According to DFT-r2SCAN, Nb5Ge3H (#140) (spin-restricted) has a V/N of 15 Å³ per atom.
In experiments on NaCuO (I4/mmm), the volume is 15.27 Å³/atom (diffraction). At the DFT-r2SCAN level, NaCuO (#139) shows a V/N of 15 Å³ per atom.